Simulation summary

CHGNet 0.3.0 (machine-learned potential) predicts that WMoGeSi3 [Amm2] ([010] axis strained uniaxially by -0.75%) has a strain energy E_s of 0.278 meV/atom and a uniaxial stress (tension positive) of -0.687 GPa.
GGA-PBEsol gives LiAgTaNbO6 [R3] a formation energy from the elements of -2.32 eV per atom.
GGA-PBEsol gives ThHg2 [P63/mmc] ((10-10) in-plane biaxial strain of -1.2%) a wavenumber of the lowest-lying optical phonon at the Brillouin zone centre (negative if imaginary) of 57.53 cm-1.
GGA-PBEsol predicts that WMoTe4 [P-3m1] ((0001) in-plane biaxial strain of -1.6%) has an average electron effective mass of 0.43 mₑ.
r²SCAN gives VCu2Ge [P4/mmm] (lattice fixed to that of VZn2Ge) a D(E) averaged from about 0.2 eV below to about 0.2 eV above E_F of 0.620 states/eV per atom and an avg. Fermi velocity v_F of 2.897 10⁵ m/s.
GGA-PBE gives Dy2Fe15Co2 [R-3m] a formation energy from the elements of -0.01 eV per atom.
r²SCAN gives Al8AsPSb6 [Amm2] (+3.6% shear strain between [001] and [100]) an average distance from each atom to its closest neighbor of 2.542 Å, a d_min(P–first shell) of 2.397 Å and a largest P–ligand distance in the first coordination shell of 2.458 Å.
GGA-PBEsol gives BaSrRu2O6 [Imm2] ([010] axis strained uniaxially by +3%) a largest O–ligand distance in the first coordination shell of 2.049 Å and an average lateral strain of -0.770 %.
GGA-PBEsol gives CeMg [Pm-3m] a lattice parameter a of 3.757 Å, a volumetric mass density of 5.147 g/cc, an average distance from each atom to its closest neighbor of 3.254 Å, a d_min(Mg–first shell) of 3.254 Å and a largest Mg–ligand distance in the first coordination shell of 3.254 Å. In experiments on it, a = 3.9 Å (CsCl type).
PET-OMAD-S (machine-learned potential) predicts that VMo4 [Fmmm] (-1.5% uniaxial strain along [100]) has a strain energy E_s of 3.355 meV/atom and a uniaxial stress (tension positive) of -4.823 GPa.
GGA-PBEsol predicts that spinel cadmium chromium sulfide [Fd-3m] has a Voigt–Reuss–Hill shear modulus of 32.22 GPa, a Young's modulus (Voigt–Reuss–Hill average) of 86.60 GPa, an elastic constant C11 of 121.7 GPa, an elastic constant C12 of 77.72 GPa, an elastic constant C44 of 41.64 GPa and a max. atomic spin moment m_s of 2.658 μ_B. When CdCr2S4 (Fd-3m) is measured, the ordered moment is 3 μB (normal cubic spinel, single crystal, for Cr, 2 K, SQUID magnetometry).
rev-vdW-DF2 gives WMo3O8 [P-6m2] (+1% uniaxial strain along [1-100]) an average volume per atom of 11.5 A^3/atom.
PBE+D3(BJ) predicts that GaVS2Se2 [P-6m2] has a formation energy from the elements of -0.43 eV per atom.
DFT-LDA gives Pb4HgS5 [I-4m2] a m_h* (harmonic average over directions) of 0.631 mₑ.
GGA-PBEsol predicts that LaPrCl6 [P-6] ((0001) in-plane biaxial strain of +2.4%) has a magnetic moment of 0.25 μ_B/atom.
GGA-PBEsol predicts that SrZn2Sb2 [P-3m1] ([11-20] axis strained uniaxially by -1.5%) has an average volume per atom of 26.3 A^3/atom. Experimentally, unstrained SrZn2Sb2 (P-3m1) has a volume of 27.06 Å³/atom (diffraction).
PBE+D3(BJ) predicts that TaPI [P-6m2] has a formation energy from the elements of -0.29 eV per atom.
GGA-PBE gives selenium [C2/m] (1 GPa) an avg. Fermi velocity v_F of 5.717 10⁵ m/s.
r²SCAN+rVV10 predicts that SrNdV2O5 [P4/mmm] (remark: doubtful) has a magnetic moment of 0.69 μ_B/atom.
GGA-PBEsol predicts that MgZnO2 [P3m1] has a calculated band gap E_g of 1.80 eV. Experimentally, MgZnO2 (alloy, P63mc) has a band gap of 4.5 eV (film).
PBE+D3(BJ) predicts that ReSTe [R3m] (+1% biaxial strain in the (0001) plane) has a D(E) averaged from about 0.2 eV below to about 0.2 eV above E_F of 0.749 states/eV per atom, an avg. Fermi velocity v_F of 3.188 10⁵ m/s, a strain energy E_s of 1.504 meV/atom and a mean in-plane normal stress in the tension-positive convention of 1.247 GPa.
GGA-PBEsol predicts that molybdenum phosphide [P63/mmc] ((10-10)-plane biaxial strain: +3%, cell clamped out of plane) has a D(E) averaged from about 0.2 eV below to about 0.2 eV above E_F of 0.470 states/eV per atom, a strain energy E_s of 43.45 meV/atom and a mean in-plane normal stress in the tension-positive convention of 15.57 GPa.
PET-OMat-S (machine-learned potential) predicts that Zr2AlC MAX phase [P63/mmc] has a formation energy from the elements of -0.70 eV per atom.
MACE-MPA-0 (machine-learned potential) predicts that CoPtGeSi [Pmn21] has a formation energy from the elements of -0.47 eV per atom.